Calculated properties

| Compound | Space group | System | Method | Remark | Result | expt. |
|---|---|---|---|---|---|---|
| WMo2(010) slab | #69 | 6.7 Å film | PBE | - | WF 4.79 eV | - |
| Cd4Te3Se | R3m | neutral Cd vacancy (site 2 of 2), under -3% of biaxial strain in the (111) plane, 32-atom cell, from the pure elements | PW91 | doubtful: it includes the strain energy of another functional's geometry | E_form 1.02 eV | - |
| Al2SeS | #160 | 2D sheet, 2 layers | PBE+D3(BJ) | - | cleavage energy 0.29 J/m2 | - |
| Heusler Ni2MnSn(110) slab | #225 | 6.3 Å film | r2SCAN+rVV10 | doubtful: it includes the strain energy of another functional's geometry | surface formation energy 1.57 J/m2 | - |
| LiFeAs | #129 | Ge_{As} center, 1 in 8 | PBEsol | - | D(E) averaged from about 0.4 eV below to about 0.4 eV above E_F 0.618 states/eV per atom; spin polarization near E_F -28.10 %; maximum spin magnetic moment on a single atom 1.111 μB | - |
| MgCdS2O8 | #38 | N_{O} center (site 2 of 4), 12.5% N | r²SCAN | - | net magnetic moment of the simulation cell (spin only) 1 μB | - |
| zinc-blende ZnTe | - | - | PBE | - | formation energy -0.46 eV per atom | formation enthalpy -119 kJ/mol (at 298 K) |
| half-Heusler TiPtGe | F-43m | (110) surface, 10.5 Å film | PW91 | doubtful: it includes the strain energy of another functional's geometry | surface formation energy 1.95 J/m2 | - |
| Cd3MgSe4 | #166 | V_{Se}^× center (next to 6 Cd), 32-atom cell | r²SCAN | - | D(E) averaged from about 0.4 eV below to about 0.4 eV above E_F 0.120 states/eV per atom | - |
| ilmenite-type LiNbO3(0001) slab | - | 18.9 Å film | B3LYP+D3(BJ)-ATM | - | calculated smallest valence-to-conduction band gap at the same k-point 5.847 eV | bulk LiNbO3 (R3c): smallest direct gap 3.8 eV (single crystal, optical absorption) |
| B20 PtAl | P213 | Cd substituting for Al, 1 in 16 | PBEsol | doubtful | D(E) averaged from about 0.4 eV below to about 0.4 eV above E_F 0.242 states/eV per atom | - |
| AgAl5 | C2/m | (100) surface, 14.0 Å film | MACE-MPA-0 (machine-learned potential) | - | surface formation energy 0.70 J/m2 | - |
| Sb6Te5Se | #156 | - | LDA | - | cell volume per atom 30.2 Å³ per atom | - |
| zinc-blende GaP(110) slab | #216 | 3.9 Å film | PBE | doubtful: it includes the strain energy of another functional's geometry | surface formation energy 0.57 J/m2 | surface energy 1.5 J/m² (single crystal, (110) face, indentation bend fracture) |
| α-Sn(110) slab | #227 | 7.0 Å film, hydrogen-capped | r2SCAN+rVV10 | - | electron affinity χ 3.89 eV | - |
| MgTaNbO6(100) slab | #113 | 7.1 Å film | MACE-MPA-0 (machine-learned potential) | - | surface formation energy 0.88 J/m2 | - |